| compound | space group | case | theory | remark | result | experimental value |
|---|---|---|---|---|---|---|
| TbInO3 | P63cm | - | PBE0 | - | volume per atom 14.1 Å³ per atom | volume = 14.14 Å³/atom (273 K, diffraction) |
| Cr2 O8 Sr3 | #166 | - | HSE06+D3 | - | spin contribution to the Cr magnetic moment 0.75 μB | - |
| Ni1 O1 | #225 | at the r2SCAN-D3 optimized geometry | DFT-HSE06 | on the structure from r²SCAN+D3, of the electrons alone, at long wavelengths | n 2.26; optical birefringence 0.000 | refractive index = 2.37 (293 K), size of the birefringence = 0.003 (at 590 nm, thin layer, single antiferromagnetic domain below Néel temperature, optic axis [111], approximate) |
| Be2 O4 Si1 | #148 | - | AM05 | - | a-axis lattice constant 12.520 Å; c lattice constant 8.270 Å | a = 12.45, c = 8.23 Å (phenakite) |
| wurtzite ZnS | P63mc | - | revPBE | - | a-axis lattice constant 3.881 Å; c lattice constant 6.358 Å | a = 3.814, c = 6.257 Å (wurtzite) |
| eulytite (Bi4Si3O12) | - | - | LAK | - | elastic modulus C33 140 GPa; elastic modulus C44 50.8 GPa; elastic modulus C66 50.8 GPa | - |
| zincblende SiC | - | - | r²SCANh | - | volume per atom 10.3 Å³ per atom | volume = 10.35 Å³/atom (diffraction) |
| rock-salt NbC | Fm-3m | - | LAK | the same as without the splitting, since it is a metal in LAK | highest Γ-point phonon frequency including LO-TO splitting 502 1/cm | - |
| FeB-type MnB | #62 | - | PBE0 | - | ΔEf -0.11 eV/atom | formation enthalpy = -75.3 kJ/mol (298 K) |
| As1 K3 Se11 Ta2 | #9 | - | B3LYP | it relaxed far from the starting structure | volume per atom 32.4 Å³ per atom | volume = 27.78 Å³/atom (diffraction) |
| rocksalt YbSe | - | - | DFT-PBEsol | - | a-axis lattice constant 5.728 Å | a = 5.66 Å (diffraction) |
| Ge2 Na2 S6 Zn1 | #9 | - | r²SCANh | - | ΔEf -0.87 eV/atom | - |
| hcp Co | P63/mmc | - | revPBE | - | bulk elastic modulus 200 GPa | bulk modulus = 183 GPa (ε, 298 K) |
| Ga2 Ge1 S6 Sn1 | #43 | - | OFR2 | - | ΔEf -0.53 eV/atom | - |
| Ni2ZrAl | Fm-3m | - | DFT-PBEsol | - | ΔEf -0.62 eV/atom | - |
| Ca1 N1 O2 Ta1 | #26 | using the r²SCAN-relaxed structure | r²SCAN0 | - | calculated band gap Eg 3.62 eV | Ca1 N1 O2 Ta1 (perovskite, Pnma): band gap = 2.4 eV |
| orthorhombic TbMnO3 | - | - | LAK | without LO-TO splitting | highest phonon wavenumber at q = 0 (without LO–TO splitting) 610 1/cm | highest zone-centre phonon = 644.4 cm⁻¹ (orthorhombic perovskite, single crystal, 300 K, far-infrared reflectivity) |
| MgB4 | Pnma | - | DFT-PBE | - | a-axis lattice constant 5.485 Å; lattice parameter b 4.396 Å; c lattice constant 7.423 Å | a = 5.464, b = 4.428, c = 7.472 Å (diffraction, on the paper's own axes) |
| cubic BAs | - | - | B3LYP | - | elastic modulus C33 280 GPa; elastic modulus C44 152 GPa; elastic modulus C66 152 GPa | C44 = 149 GPa (cubic, single crystal, 298 K) |
| alpha-SrTa2O6 | - | - | r²SCAN+rVV10 | - | cohesive energy 7.31 eV/atom | - |
| antiperovskite Fe4N | - | - | HSE06+D3 | - | magnetic moment per atom 2.20 Bohr magnetons per atom | saturation moment per atom = 1.74 μB (γ' perovskite-type, powder, 80 K, saturation magnetization) |
| Br2 Mn1 | #164 | - | DFT-HSE06 | - | calculated band gap Eg 4.73 eV | Br2 Mn1 (P-3m1): band gap = 5.1 eV (film, 2 layers, 1.7 K, scanning tunnelling spectroscopy) |
| La2Zr2O7 pyrochlore | - | - | DFT-r2SCAN | - | shear modulus (isotropic average) 89.3 GPa; isotropic Young's modulus 228 GPa; aggregate Poisson's ratio 0.276; elastic modulus C11 282 GPa; elastic modulus C12 114 GPa; elastic modulus C13 114 GPa | shear modulus = 94.2 GPa (pyrochlore, ceramic, 298 K, fully dense value, ultrasonic pulse-echo), Young's modulus = 204.6 GPa (polycrystal, 98.75% dense, ultrasonic reflection), Poisson's ratio = 0.268 (pyrochlore, 298 K, ultrasonic pulse-echo) |
| KFeO2 | Pbca | - | B3LYP | - | ΔEf -1.91 eV/atom | formation enthalpy = -691 kJ/mol (298 K, thermochemical tables) |